Simulation summary

formula & symmetry & case & theory & remark & result & expt. \\
\hline
hafnon (HfSiO$_{4}$) & - & under uniaxial strain of -2% in the [110] direction & HSE06+BSE & - & lowest direct exciton binding energy 1.008 eV; energy of the lowest optically active exciton 6.629 eV; n(589 nm) with excitonic effects 2.014 & - \\
Rb2BeO2 & I4/mmm & on the lattice of K2BeO2 & evGW@r²SCAN & - & calculated bandgap energy 6.12 eV & - \\
KRbMg$_{3}$GeP$_{4}$ & P2, monoclinic & under uniaxial strain of -2.4% in the [001] direction & HSE06 & without LO-TO splitting & highest phonon wavenumber at q = 0 (without LO–TO splitting) 381 cm^-1 & - \\
chalcopyrite AgAlTe$_{2}$ & - & under 2 GPa & HSE06 & - & calculated bandgap energy 2.24 eV & AgAlTe2 (I-42d) at ambient pressure: band gap 2.27 eV (300 K, room-temperature measurement quoted from Tell et al.) \\
Cu$_{2}$CdGeS$_{3}$Se & Cm, monoclinic & - & optPBE-vdW & - & ΔE$_{f}$ -0.47 eV atom⁻¹ & - \\
BaPtZnIn & Cm, monoclinic & - & HSE06 & - & volume per atom 27.0 Å3/atom & - \\
IrN$_{2}$ & P2$_{1}$/c, monoclinic & biaxial ε$_{∥}$ = +1.2%, (010) plane & HISS & - & calculated min. direct gap 2.161 eV; strain energy 8.484 meV atom⁻¹; half-trace of the in-plane stress tensor (compression negative) 12.39 GPa & - \\
T′-La$_{2}$CuO$_{4}$ & - & +3% biaxial (110) strain at constant perpendicular cell length & HSE06 & without LO-TO splitting & highest phonon wavenumber at q = 0 (without LO–TO splitting) 477 cm^-1 & unstrained La2CuO4 (Cmce): highest zone-centre phonon 684 cm⁻¹ (10 K, infrared reflectance with Kramers-Kronig analysis) \\
AuAgBi4 & P4/mmm & - & HSE06 & - & minimum optical phonon frequency ω$_{min}$ at the Γ point (imaginary modes negative) 47.07 cm^-1 & - \\
cubic perovskite CsHgF$_{3}$ & - & - & LDA & - & conduction-band effective mass 0.32 m_e & - \\
ScPt$_{2}$Zn$_{3}$ & P6/mmm, hexagonal & - & PBEsol & - & minimum optical phonon frequency ω$_{min}$ at the Γ point (imaginary modes negative) 32.12 cm^-1 & - \\
ZrCu2Ni2Ga & Imm2 & +1% biaxial strain in the (001) plane & r²SCAN+SOC & - & D(E) averaged from about 0.2 eV below to about 0.2 eV above E$_{F}$ 0.698 states/eV per atom & - \\
LaPdAl & P-6m2, hexagonal & in the LaPdGa lattice & PBEsol & - & D(E) averaged from about 0.2 eV below to about 0.2 eV above E$_{F}$ 0.916 states/eV per atom; ⟨v$_{F}$⟩ 4.044 10⁵ m/s; Drude plasma energy ħω_p averaged over directions 4.643 eV; free-carrier plasma energy in the ab plane 4.923 eV; Drude plasma frequency for light polarized along c 4.026 eV; bulk resistivity × MFP, directional mean 10.88 10⁻¹⁶ Ω m² & - \\
MnFe$_{2}$Pt & I4/mmm, tetragonal & in the MnFe$_{2}$Ni lattice & PBEsol+DMFT & - & maximum dynamically screened moment of a d shell in the paramagnetic state 1.138 Bohr magnetons; largest unscreened (instantaneous) d-shell local moment 2.321 Bohr magnetons; QP mass enhancement 2.093 & - \\
NiCu$_{2}$ & I4/mmm, tetragonal & under uniaxial strain of -1.6% in the [110] direction & PBEsol & - & minimum optical phonon frequency ω$_{min}$ at the Γ point (imaginary modes negative) 157.8 cm^-1 & - \\
LiNbO3-type LiTaO$_{3}$ & - & under uniaxial strain of +1.5% in the [0001] direction & PBEsol & - & strain energy 1.635 meV atom⁻¹; σ (uniaxial, tension positive) 3.343 GPa & - \\
MgNiTh2N4 & Pmm2 & - & r2SCAN & without LO-TO splitting & highest phonon wavenumber at q = 0 (without LO–TO splitting) 601 cm^-1 & - \\
Sr$_{2}$PbSe$_{3}$ & P-3m1, trigonal & - & HSE06 & - & calculated min. direct gap 2.374 eV & - \\
γ′-TiCo$_{3}$ & - & biaxial ε$_{∥}$ = +1.5%, (001) plane & r2SCAN & doubtful & density 8.052 g/cm^3; average nearest-neighbor distance ⟨d$_{NN}$⟩ 2.524 angstrom; distance from titanium to the closest atom in its first coordination shell 2.524 angstrom; maximum first-shell Ti–neighbour separation r$_{max}$ 2.574 angstrom; lattice strain Δd/d$_{0}$ of the (001) planes -2.487 % & - \\
KGaO2 & I-42d & - & PBEsol & - & conduction-band effective mass 0.38 m_e & - \\
FeTaO$_{4}$ & F222, orthorhombic & - & r2SCAN & - & largest local spin magnetic moment μ$_{spin}$ 3.952 Bohr magnetons & FeTaO4 (P42/mnm): ordered moment 2.96 μB (for Fe, 77 K) \\
ScSbFe$_{2}$O$_{6}$ & R3, rhombohedral & - & PBEsol+DMFT & not the ground state & maximum dynamically screened moment of a d shell in the paramagnetic state 3.858 Bohr magnetons; largest unscreened (instantaneous) d-shell local moment 3.879 Bohr magnetons & - \\
Y3GaSe2 & Immm & +1% biaxial strain in the (001) plane & PET-OMAD-S (machine-learned potential) & - & minimum optical phonon frequency ω$_{min}$ at the Γ point (imaginary modes negative) 86.66 cm^-1 & - \\
chalcopyrite AgAlS$_{2}$ & - & uniaxially strained by +2% along [001], zero transverse strain & r2SCAN & without LO-TO splitting & highest phonon wavenumber at q = 0 (without LO–TO splitting) 429 cm^-1 & - \\